Computed values

| formula | symmetry | case | theory | remark | result | measured |
|---|---|---|---|---|---|---|
| gaseous Ga(O2CH)2 | - | name: bis(formato)gallium | ωB97M-V//ωB97X-D3(BJ) | - | change in the cation's energy on relaxing from the neutral's geometry -1.62 eV; change in the anion's energy on relaxing from the neutral's geometry (the anion is rearranged) -1.06 eV | - |
| palladium at the commensurate interface between Cu(111) and the Ta-terminated (0001) surface of trigonal Ta$_2$N | - | one solute per 0.72 nm² of interface, lattice-matched at 13:9 surface cells with a 13.9° twist, mismatch strain of -1.2% and -1.2% taken up by Ta$_2$N | DFT-PBEsol | the same calculation in r2SCAN missed its lab check; an idealized interface, with no sites tried inside the Ta2N; the conductor would break within itself first | Rice-Wang change in the work of separation per solute atom (negative if embrittling) (solute on the Ta2N fracture surface) -0.34 eV | - |
| gaseous SnCl2(OtBu) | - | name: (tert-butoxo)dichlorotin | PBE0-D3(BJ)//ωB97X-D3(BJ) | not checked against measurements; the ion is at best metastable | adiabatic ionization energy 7.99 eV | - |
| unsupported (101) nanosheet comprising 2 cationic layers of t-ZrO$_2$ (P42/nmc) | - | H$_2$O adsorbed on both surfaces at 4 per 45 Å² each, indexed to lattice parameters 3.6, 3.6 and 5.2 Å | r2SCAN+rVV10 | not checked against measurements | mean bond length in cation layer 1 (counted from the surface, mean of both faces) 2.125 Å | - |
| Rh (111) | Fm-3m | unreconstructed surface | LDA on rescaled PBEsol geometries | not checked against measurements | work function 5.54 eV | work function 5.46 eV (single crystal, (111) face, recommended value from a review of measurements) |
| wurtzite Al0.75Sc0.25N with Ga on 50% of the cation sites | - | stress-free, one quasi-random Ga24Sc12Al12N48 cell, uniform polarization reversal through the layered hexagonal structure | DFT (LDA) | - | spontaneous polarization (half the charge switched along c) 122.9 μC/cm² | - |
| polar orthorhombic (Pca21) HfO$_2$ with 25% Zr on the cation sites, the dopants filling adjacent cation planes in turn, normal to the b axis | - | Hf$_{24}$Zr$_8$O$_{64}$ cell at its equilibrium lattice parameters | hybrid DFT (HSE06) | - | lattice constant a 5.250 Å; lattice constant b 5.040 Å; lattice constant c 5.067 Å | - |
| amorphous In-Ga-Zn oxide (In:Ga:Zn = 5:1:3) | - | O atom (of a hydroxyl; neighbours Zn at 2.25 Å (which has 5 O), In at 2.33 Å (6 O), In at 2.48 Å (5 O); H at 0.969 Å; 0.97 Å from the defect) at interstitial H (charge +1; as a hydroxyl; nearest metals Zn at 2.6 Å, In at 2.8 Å, Zn at 2.8 Å, In at 2.9 Å and Ga at 3.0 Å) | DFT (r2SCAN) | such values missed their lab check; a learned potential made the glass; includes a lasting rearrangement of the glass | quadrupole coupling C_Q of ¹⁷O -6.73 MHz; field-gradient asymmetry η 0.53 | - |
| polar orthorhombic Hf$_{0.5}$Zr$_{0.5}$O$_2$ (space group Pca2₁) | - | (001) layer under equibiaxial strain of +3%, one Hf$_{16}$Zr$_{16}$O$_{64}$ special quasi-random cell, domain-wall-free switching with interchange of spacer and polar sublayers | r2SCAN+rVV10 | not checked against measurements; the path passes a structure below both polar states | switching barrier 7.7 meV per formula unit | - |
| β-Si$_3$N$_4$ | - | interstitial H, charge 0, spin 1/2, about C3h symmetry, nucleus: H with 3 N at 2.43 to 2.44 Å and 3 Si at 2.68 to 2.69 Å, part of the defect and with the most spin | r2SCAN on HSE06 geometries | this charge is never the stable one | isotropic ¹H hyperfine coupling a 1374 MHz; axial ¹H hyperfine coupling b (A∥ = a + 2b) 1.21 MHz; net spin on the atom (in its Voronoi cell) 0.793 electrons | - |
| unsupported (100) nanosheet comprising 8 cationic layers of t-HfO$_2$ (P42/nmc) | - | uncapped and unpassivated, modeled in a 2×1 cell, hkl referred to a 3.6 × 3.6 × 5.2 Å unit cell | r2SCAN+rVV10 | not checked against measurements; the film left that phase as it relaxed, and what it became depends on the search; the k-mesh can miss a band edge | ionisation energy (mean of both faces) 5.95 eV; electron affinity (mean of both faces) 1.68 eV; calculated band gap (counting any surface states) 4.26 eV | - |
| acid attack by aqueous H$_3$O⁺ on the silicon nitride model cluster Si(NHSiH$_3$)(NH$_2$)$_2$-NHSiH$_3$ with hydrolysis of its Si–N bond | - | extra explicit waters: 3, etchant: 1 M, mechanism: associative | r2SCAN-D4/SMD//B3LYP-D4 | this method missed its lab check | Gibbs energy of the fourth intermediate relative to the separated reactants (adduct, 25 °C) -40.5 kJ/mol; Gibbs energy of the fifth transition state relative to the separated reactants (Si-N breaks, 25 °C) -29.9 kJ/mol; Gibbs energy of the product complex relative to the separated reactants (25 °C) -103.3 kJ/mol | - |